HgTe [F-43m] by vdW-DF3-opt2 -> calculated E_gap 0.00 eV; vs measured: band gap = 0.0 eV (zincblende, 298 K, zero-gap, direct)
orthorhombic Sr2Si5N8 [Pmn21], geometry optimized with r2SCAN by r2SCAN0 -> calculated E_gap 5.47 eV; vs measured: band gap = 4.68 eV (orthorhombic, powder, diffuse reflection spectroscopy)
orthorhombic BaZnOS [Cmcm], geometry optimized with r2SCAN by HSE -> calculated E_gap 3.41 eV; vs measured: band gap = 3.9 eV (powder, diffuse reflectance)
alpha-Al2O3 [R-3c], on the r2SCAN structure by QSGW with the vertex -> calculated E_gap 10.28 eV; vs measured: band gap = 8.7 eV (hR10, ceramic, >99% purity)
triclinic Tl4Ta2S11 [P-1], at the r2SCAN+rVV10 geometry by PBEsol with its own U and V -> calculated E_gap 1.56 eV
monoclinic Rb3Ta2AsS11 [Cc] by PBE0 -> calculated E_gap 3.58 eV; vs measured: optical gap = 2.21 eV (powder, electronic absorption spectroscopy)
rock-salt TmAs [Fm-3m] by r²SCAN (remark: 4f levels left out) -> calculated E_gap 0.00 eV
orthorhombic Al2W3O12 by GGA-PBEsol -> calculated E_gap 4.52 eV
cadmium thiogallate (CdGa2S4) by HSE06+D3 -> calculated E_gap 3.44 eV; vs measured: band gap = 3.44 eV (defect chalcopyrite, 298 K)
orthorhombic Ruddlesden–Popper La4Ni3O10 [Cmce] by HSE06+D3 -> calculated E_gap 0.00 eV
orthorhombic Ta2NiS5 [Cmcm], at the r2SCAN+rVV10 geometry by HLE17 -> calculated E_gap 0.05 eV; vs measured: band gap = 0.27 eV (orthorhombic layered Cmcm, single crystal, infrared spectroscopy)
tetragonal SrWO4, geometry optimized with r2SCAN by r2SCANh -> calculated E_gap 5.83 eV